First-principles data

When MgLuY (I4mm) is calculated with BEEF-vdW (remark: doubtful: the average over energy may be far from the value at the Fermi level itself, and can even change the other way), the density of states within about 0.2 eV of the Fermi level is 1.581 states/eV per atom.

We ran DFT (LDA) on TaW4 (#166) and found that its volume is 15.7 Å³ per atom.

When CrO3Y (#167) is calculated with DFT-PBEsol (remark: not the ground state), the lowest optical phonon at the zone centre (negative if imaginary) is -101.1 cm⁻¹.

When unstrained BaSi2 (P-3m1) is measured, the volume is 25.20 Å³/atom (diffraction). When BaSi2 (P4332) (+1.5% uniaxial strain along [001]) is calculated with DFT-PBEsol, the volume is 24.8 Å³ per atom.

Experimentally, Mg2O4Si (forsterite, Pnma) at ambient pressure has a refractive index of 1.66 (at 589 nm). When Mg2O4Si (#36) (under an applied pressure of 10 GPa) is calculated with r2SCAN+D3(BJ), the mean electronic relative permittivity is 3.054 and the long-wavelength refractive index (mean over directions) is 1.748.

We ran DFT-r2SCAN on AlInGa4PAs5 (Pmm2) and found that its mean electron mass is 0.07 electron masses.

We ran DFT-PBEsol on AlCaGa3O7 (#1) and found that its lowest optical phonon at the zone centre (negative if imaginary) is 80.95 cm⁻¹.

We ran DFT-PBEsol on CuLaS3Sn (#11) (under biaxial strain of +2% in the (001) plane) (remark: without LO-TO splitting) and found that its top optical phonon is 280 cm⁻¹.